First-principles data

At the PBEsol level, tetragonal GeSb2Te4 in #119 (under an applied pressure of 1 GPa) shows a mean atomic volume of 30 Å³/atom.
At the PBE level, tetragonal Pt2Bi in #129 (-0.5% (100) biaxial strain) shows a mean atomic volume of 20 Å³/atom.
At the SevenNet-0 (machine-learned potential) level, Ni3In2Bi2 in C2/m shows a mean atomic volume of 20 Å³/atom.
According to PBEsol, trigonal Cu2ZnSnO4 in #164 (-1.5% (0001) biaxial strain) has a mean atomic volume of 13 Å³/atom.
At the MACE-MPA-0 (machine-learned potential) level, Pb3Zr2O7 in I4/mmm shows a mean atomic volume of 16 Å³/atom.
At the PBE level, rhombohedral LaInO3 in #167 (uniaxial strain ε = -1% along [0001]) shows a mean atomic volume of 15 Å³/atom. In the lab, unstrained LaInO3 (Pnma) shows a volume of 13.97 Å³/atom (295 K, diffraction).
At the r2SCAN level, cubic Zr3SnO8 in #221 shows a mean atomic volume of 11 Å³/atom.
At the rev-vdW-DF2 level, rhombohedral CuAuReCl6 in #146 shows a mean atomic volume of 22 Å³/atom.